First-principles data

With rVV10, we obtain for triclinic C4H4GaI3N2 (P-1) (-3.6% biaxial strain parallel to (010), zero out-of-plane strain) a computed E_gap of 2.0 eV.

With DFT-LDA, we obtain for tetragonal CSi3Sn6 (I-4m2) a computed E_gap of 0.0 eV.

Calculations on rhombohedral CaO8Rb2Se2 (R-3m) (lattice fixed to that of Rb2PbSe2O8) with evGW0@r2SCAN yield a computed E_gap of 7.6 eV.

With hybrid DFT (HSE06), we obtain for tetragonal MoN5Ti4 (I4/mmm) a computed E_gap of 0.0 eV.

Calculations on rhombohedral Cr3GaHfSe8 (R3m) (two-up, one-down spin sequence) with DFT-LDA yield a computed E_gap of 0.0 eV.

With DFT (PBEsol), we obtain for InAl2NP2 (P3m1) a computed E_gap of 0.0 eV.

With hybrid DFT (HSE06), we obtain for orthorhombic Al2Cu4GaInS8 (Amm2) a computed E_gap of 2.0 eV.

Calculations on rhombohedral CrF6In (R-3) with RS-DDH yield a computed E_gap of 7.3 eV.

Calculations on orthorhombic AlN4ScY2 (Pmm2) with DFT (r2SCAN) yield a computed E_gap of 0.7 eV.

With DFT (PBEsol), we obtain for cubic NiO (Fm-3m) (spin polarization neglected) a computed E_gap of 0.0 eV. Measurements on NiO (NaCl type, Fm-3m) find a band gap of 4.0 eV.

With HSE06@PBE, we obtain for KBe2BO3H2 (R32) (on the lattice of KBe2BO3F2) a computed E_gap of 6.0 eV.

With DFT (PBEsol), we obtain for cubic OSr (Pm-3m) (under 15 GPa) a computed E_gap of 2.6 eV. Experiment gives OSr (rock-salt, Fm-3m) at ambient pressure a band gap of 5.9 eV.

Calculations on tetragonal CoFeZn2Zr8 (I4/mmm) with PBEsol+DMFT yield a computed E_gap of 0.0 eV.

Calculations on orthorhombic Co2NiPd6 (Fmmm) with DFT (PBEsol) yield a computed E_gap of 0.0 eV.

With DFT (r2SCAN), we obtain for rhombohedral Al3Cu3Ni (R3m) a computed E_gap of 0.0 eV.

Calculations on hexagonal Mn3Sn (P6_3/mmc) (under 2 GPa) with PBEsol+DMFT yield a computed E_gap of 0.0 eV.

Calculations on LiLuF4 (I41/a) with DD-r2SCANH yield a computed E_gap of 13.2 eV. Measurements on it find a band gap of 11.0 eV (scheelite).

Calculations on orthorhombic BaO6PbTi2 (Amm2) (+0.8% uniaxial deformation along [010]) with HSE03 yield a computed E_gap of 3.4 eV.

Calculations on tetragonal BeCdS4Zn2 (I-42m) with optB86b-vdW yield a computed E_gap of 2.3 eV.

Calculations on rhombohedral AgHgNi2Sc4 (R-3m) with HISS yield a computed E_gap of 0.0 eV.

With hybrid DFT (HSE06), we obtain for Ba2Ag2Pd2Sb3 (I-4m2) a computed E_gap of 0.0 eV.

Calculations on orthorhombic F3PS (Pnma) with HSE06+D3(BJ) yield a computed E_gap of 4.3 eV.

With DFT (PBEsol), we obtain for orthorhombic In3Rh4Sc (Pmmm) (+3% strain along the [010] axis, no transverse cell relaxation) a computed E_gap of 0.0 eV.

Calculations on tetragonal CaH4Rb2 (I4/mmm) with DFT-LDA yield a computed E_gap of 2.9 eV.

With DFT-LDA, we obtain for Ba6MgPbO2 (Fm-3m) a computed E_gap of 0.0 eV.

Calculations on HfPdAg (I4mm) (+1% uniaxial strain along [110], other dimensions held) with optPBE-vdW yield a computed E_gap of 0.0 eV.

Calculations on tetragonal Hf9Ni11 (I4/m) (under 2 GPa) with hybrid DFT (HSE06) yield a computed E_gap of 0.0 eV.

With PBE0, we obtain for triclinic CuMnO2 (P-1) a computed E_gap of 2.8 eV.

Calculations on trigonal CrLiO4Rb (P31c) with RS-DDH yield a computed E_gap of 6.2 eV.

Calculations on rhombohedral F6SrW (R-3m) with DFT-LDA yield a computed E_gap of 0.0 eV.

Calculations on monoclinic Pb3S2Te (C2/m) (atomic ordering with Immm symmetry) with r2SCANh yield a computed E_gap of 0.9 eV.

Calculations on hexagonal CdSSeZn (P6_3mc) with Hartree-Fock yield a computed E_gap of 8.6 eV. In experiments on Cd0.5Zn0.5S0.5Se0.5 (wurtzite, P63mc), the band gap is 2.43 eV (film, 300 K, optical transmission).